crystal; symmetry; case; functional; remark; result; lab value
MgY2Cu; P4mm; on the lattice of MgY2Ag; HSE06; -; "spin polarisation near the Fermi level -0.49 %; highest spin magnetic moment among all atomic sites 0.459 μB"; -
MnCoPtAu; Pmmm, no. 47; -; HSEsol; "not the ground state; doubtful: the run may have ended in a false, metastable or unconverged electronic or spin state"; spin polarisation near the Fermi level -24.59 %; -
PdRuF6; R-3; +0.5% biaxial strain in the (0001) plane; PBEsol; doubtful: a missing or small moment may come from starting with too little spin, or none; spin polarisation near the Fermi level 14.91 %; -
CeAu2Mg; Fm-3m, no. 225; -; WC; -; "spin polarisation near the Fermi level 52.65 %; highest spin magnetic moment among all atomic sites 0.535 μB"; -
Rb2PdCuF6; Fm-3m, no. 225; -; PBEsol; -; "spin polarisation near the Fermi level 9.82 %; highest spin magnetic moment among all atomic sites 0.576 μB"; -
L12 NiPt3; Pm-3m; -; LDA; doubtful; spin polarisation near the Fermi level -38.62 %; -
MnCoZn4; P4/mmm, no. 123; under uniaxial strain of -3% in the [100] direction, other dimensions fixed; PBEsol; doubtful; spin polarisation near the Fermi level -11.69 %; -
NbMoSeTe3; P3m1; -1.5% biaxial strain in the (0001) plane; rVV10; -; "spin polarisation near the Fermi level -5.71 %; highest spin magnetic moment among all atomic sites 0.273 μB; energy relative to the unstrained structure 4.922 meV per atom; mean in-plane stress σ∥ (positive = tensile) -2.062 GPa"; -
barium nickelate; Pm-3m, no. 221; -; LAK; doubtful; spin polarisation near the Fermi level -45.67 %; -
YbNi4Au; F-43m, no. 216; -; PBEsol; -; "spin polarisation near the Fermi level -51.45 %; highest spin magnetic moment among all atomic sites 0.297 μB"; -
rhombohedral PrNiO3; -; -; PBEsol+U; -; spin polarisation near the Fermi level 100 %; -
FeIr7; Fm-3m; at 20 GPa; PBEsol; not the ground state; "spin polarisation near the Fermi level 5.32 %; highest spin magnetic moment among all atomic sites 0.861 μB"; -
WCr5; Cmmm, no. 65; -; r2SCAN; doubtful; "spin polarisation near the Fermi level -13.96 %; highest spin magnetic moment among all atomic sites 2.566 μB"; -
VFeBi; P63/mmc, no. 194; -; r2SCAN; doubtful; "spin polarisation near the Fermi level -5.38 %; highest spin magnetic moment among all atomic sites 2.506 μB"; -
Hf3MoZr2C2N4; Amm2; -; LDA; doubtful; spin polarisation near the Fermi level 2.31 %; -
CaCuF6; R-3, no. 148; biaxially strained by -1.6% in the (0001) plane; r2SCAN+D3(BJ)-ATM; -; "spin polarisation near the Fermi level 100 %; highest spin magnetic moment among all atomic sites 0.663 μB; energy relative to the unstrained structure 0.800 meV per atom; mean in-plane stress σ∥ (positive = tensile) -0.858 GPa"; -
Lu4NbV3Si4; I-42m, no. 121; -; PBEsol; -; "spin polarisation near the Fermi level 0.84 %; elastic tensor component C11 245.5 GPa; elastic tensor component C12 16.05 GPa; elastic tensor component C13 76.40 GPa; elastic tensor component C33 212.3 GPa; elastic tensor component C44 77.19 GPa"; -
MnAg2; P4/nmm; -; HSE06; "not the ground state; doubtful"; "spin polarisation near the Fermi level -24.01 %; isotropic shear modulus μ (Hill approximation) 24.60 GPa; polycrystalline Young's modulus (Hill) 66.61 GPa; elastic tensor component C11 124.1 GPa; elastic tensor component C12 33.82 GPa; elastic tensor component C13 70.21 GPa"; -
Ti2CuPd5; I4/mmm, no. 139; -; PBEsol; -; "spin polarisation near the Fermi level 46.81 %; highest spin magnetic moment among all atomic sites 0.362 μB"; -
Au2CrO2; P-3m1, no. 164; biaxially strained by -1% in the (0001) plane; HSE06; -; "spin polarisation near the Fermi level 77.86 %; highest spin magnetic moment among all atomic sites 2.564 μB; energy relative to the unstrained structure 2.471 meV per atom; mean in-plane stress σ∥ (positive = tensile) -2.993 GPa"; -
triclinic copper tungstate; -; -; PBEsol; not the ground state; "spin polarisation near the Fermi level -23.52 %; highest spin magnetic moment among all atomic sites 0.607 μB"; ordered moment = 0.67 μB (triclinic cuproscheelite, for Cu)
CoNi7; Fm-3m, no. 225; -; TM; -; "spin polarisation near the Fermi level -77.39 %; highest spin magnetic moment among all atomic sites 1.723 μB"; -
Mn2FePd; Pmm2, no. 25; at p = 4 GPa; WC; -; "spin polarisation near the Fermi level -56.76 %; highest spin magnetic moment among all atomic sites 3.360 μB"; -
Cr3Al; Fm-3m, no. 225; in the Co3Al lattice; PBEsol; doubtful; spin polarisation near the Fermi level -20.40 %; -